Computed values

orthorhombic BiBO; r²SCAN; ε_∞ (r2SCAN): 4.15 [experiment: BiB3O6 (monoclinic, C2): electronic permittivity = 2.9 (single crystal, along b, 300 K, polarized IR reflectivity)]
monoclinic Zn₂TeS (113̄) (Cm); r²SCAN; specific surface energy: 0.36 J/m^2
hexagonal La₃RuPt₂In₃ (P6̄); r²SCAN; bulk modulus B: 93 GPa
tetragonal CsIn₄As₃Se₂ (P4₂/mmc); r2SCAN+rVV10; shear modulus G: 22 GPa; Young's modulus: 56 GPa
hexagonal MnPd₃ (P6₃/mmc); r²SCAN; formation energy from the elements: -0.34 eV per atom
rhombohedral LaPt₃Au₂ (R3m); r²SCAN; formation energy from the elements: -0.74 eV per atom
rhombohedral NaAcS₂ (R3̄m); r2SCAN+rVV10; shear modulus G: 24 GPa; Young's modulus: 59 GPa
hexagonal Hf₆OsTe₂ (P6̄2m); GGA-PBEsol; bulk modulus B: 138 GPa